DFT results

AlBN2 (space group P-6m2), at 1.5 GPa by PBE+D3(BJ) => cell volume per atom 11.6 Å³/atom
MgO (space group Fm-3m) by PBE => cell volume per atom 9.8 Å³/atom; vs experiment: volume 9.34 Å³/atom (diffraction)
NbWO₄ (space group Cmmm), +0.75% [100] uniaxial strain by PET-OMAD-S (machine-learned potential) => cell volume per atom 11.4 Å³/atom
ScTaP2Cl2 (space group P2/m) by PBE+D3(BJ) => cell volume per atom 20.2 Å³/atom